Calculated properties

formula & space group & system & functional & remark & result & experiment \\
\hline
Li2InGaSe2Te2 & Fmm2 & - & r²SCAN & - & energy relative to the C2 order 16.77 meV/atom & - \\
Sr$_{2}$YFeO$_{6}$ & Fm-3m & - & vdW-DF2 & - & bulk modulus 130 GPa & - \\
KYIn$_{2}$Cl$_{6}$ & R3 & ordered, space group R3, 60% unlike pairs & WC & doubtful: a label or description may not fit the structure that was computed & calculated band gap 3.34 eV & - \\
La$_{2}$AgAuIn$_{4}$ & Amm2 & - & SG4 & - & volume 24.0 Å³ per atom & - \\
Hg2Al3GaTe8 & C2 & - & PBEsol & - & volume 31.6 Å³ per atom & - \\
Ga2TeSe & Ima2 & - & LDA & - & calculated band gap 0.00 eV & GaTe0.5Se0.5 (alloy, monoclinic, C2/m): band gap 1.8 eV (nanostructure, photoluminescence) \\
FeWCl$_{7}$ & P1 & - & LDA & - & magnetic moment 0.33 μB per atom & - \\
LaYAl2 & Amm2 & - & LDA & doubtful: it includes the strain energy of another functional's geometry & energy relative to the P4/mmm structure 48.09 meV/atom & - \\